Task: estimate the HSE06 hybrid DFT result for dicobalt phosphide (space group Fm-3m, no. 225).
Answer: calculated band gap 0.0 eV

Q: What does r2SCAN meta-GGA give for AlLi7 (space group P-1, no. 2) (using the Ag7Al cell parameters)?
A: The DOS within ~0.2 eV of E_F is 0.349 states/eV per atom.

Task: estimate the PET-OMAD-S (machine-learned potential) result for Sc5As4Se (space group I4/m, no. 87) (remark: without LO-TO splitting).
Answer: highest optical phonon frequency at Γ 251 cm-1

Task: estimate the MACE-MPA-0 (machine-learned potential) result for Ni2Co3IrTa2 (space group Cmmm, no. 65).
Answer: minimum optical phonon frequency ω_min at the Γ point (imaginary modes negative) 108.6 cm-1

Q: What does AM05 give for Os6BSi2 (space group P-62m, no. 189) (remark: doubtful: it includes the strain energy of another functional's geometry)?
A: The ΔH_f is 0.0 eV atom⁻¹.

Q: What does PET-OMat-S (machine-learned potential) give for VCo4Ga3 (space group I4/mmm)?
A: The arithmetic mean of the Voigt and Reuss shear moduli is 65.62 GPa, the Young's modulus E in the Hill approximation is 174.6 GPa, the elastic constant C11 is 292.0 GPa, the elastic constant C12 is 77.57 GPa, the elastic constant C13 is 148.5 GPa and the elastic constant C33 is 212.7 GPa.

Task: estimate the r2SCAN meta-GGA result for nickel monophosphide (space group Cmcm, no. 63).
Answer: DOS within ~0.4 eV of E_F 0.407 states/eV per atom

Task: estimate the HSE06+BSE result for cadmium hexafluorozirconate (space group P-31c, no. 163).
Answer: ground-state direct-exciton binding energy 2.180 eV, energy of the first bright exciton 6.016 eV and refractive index n at 589 nm with electron-hole interaction 1.539

Q: What does GGA-PBEsol give for Al5Ni2Gd (space group Immm, no. 71)?
A: The V/N is 16 Å3/atom.

Q: What does OFR2 give for Cu2CaSi2 (space group I4/mmm, no. 139)?
A: The calculated band gap is 0.0 eV.

Task: estimate the r2SCAN meta-GGA result for Co2SbO6 (space group P-31m, no. 162).
Answer: V/N 9 Å3/atom

Q: What does DFT-LDA give for BiCN2F (space group Cmcm, no. 63)?
A: The calculated band gap is 1.4 eV.

Task: estimate the GGA-PBEsol result for ZnAgZr (space group P-62m, no. 189).
Answer: bulk elastic modulus 121 GPa

Q: What does evGW0@r²SCAN give for Li4BaSb2 (space group R-3m, no. 166)?
A: The lowest photon energy hν with α ≥ 10 μm⁻¹ is 2.295 eV, the reflectance at 589 nm is 31.61 %, the 589 nm refractive index is 3.567, the optical extinction coefficient at a wavelength of 589 nm is 0.058, the 193 nm refractive index is 1.077 and the optical extinction coefficient at a wavelength of 193 nm is 2.112.

Task: estimate the GW (G0W0@HSE06) result for Co4AsP3O4 (space group Cm, no. 8).
Answer: calculated band gap 2.4 eV

Q: What does DFT-LDA give for As2Se3 (space group P-3m1)?
A: The ΔH_f is -0.1 eV atom⁻¹.
In the lab, As2Se3 (P21/c) shows a formation enthalpy of -85.9 kJ/mol (at 298 K, by fluorine combustion calorimetry).

Task: estimate the GGA-PBEsol result for Al3RhMg2 (space group R-3m, no. 166) (10 GPa).
Answer: elastic constant C33 293.6 GPa, elastic constant C44 87.08 GPa, Poisson's ratio (Hill) 0.253, polycrystalline longitudinal sound velocity 7.646 km s⁻¹, transverse acoustic velocity v_T in polycrystalline form 4.398 km s⁻¹ and θ_D from elastic constants 586.8 K

Task: estimate the PET-OMAD-S (machine-learned potential) result for Ti2CoPd2Si4 (space group P-3m1) (-0.8% uniaxial strain along [11-20]).
Answer: V/N 15 Å3/atom

Q: What does GGA-PBEsol give for TlSe-type In0.5Ga0.5Se (starting from the P4/ncc structure)?
A: The DOS within ~0.4 eV of E_F is 0.128 states/eV per atom and the relative energy vs. the I4/mcm polymorph is -27.52 meV per atom.

Task: estimate the PBEsol+U result for calcium fluoride (space group P42/mnm, no. 136).
Answer: orientationally averaged effective hole mass (harmonic average) 4.556 m_e

Q: What does r2SCAN meta-GGA give for ordered Ru3Al2Si0.5Ge0.5 (space group C2/m, no. 12) (-0.5% uniaxial deformation along [100])?
A: The reflectance at 589 nm is 24.64 %, the 589 nm refractive index is 2.274, the optical extinction coefficient at a wavelength of 589 nm is 1.162, the 193 nm refractive index is 2.558 and the optical extinction coefficient at a wavelength of 193 nm is 1.151.

Q: What does HSE06 hybrid DFT give for Nb6HfC2N5 (space group Imm2, no. 44) (12 GPa)?
A: The calculated band gap is 0.0 eV.

Q: What does r²SCAN+D3(BJ) give for Sn2TaSe6 (space group C2/m, no. 12)?
A: The ΔH_f is -0.6 eV atom⁻¹.

Task: estimate the r2SCAN meta-GGA result for ordered Rb1.5K0.5CaPb (space group Pm, no. 6) ((100) plane strained biaxially by +0.5%).
Answer: V/N 52 Å3/atom